Simulation summary

When LiVAsO5 (Pnma) (+0.75% uniaxial strain along [100]) is calculated with DFT (PBE), the lattice constant a is 7.746 Å, the lattice constant b is 6.521 Å, the lattice constant c is 7.543 Å, the density is 3.710 g/cm³, the mean distance to the nearest neighbour is 1.742 Å and the shortest distance from Li to its first shell of neighbours is 2.047 Å. Measurements on LiVAsO5 (Pnma) find a = 7.592, b = 6.471, c = 7.422 Å (diffraction, on the paper's own axes).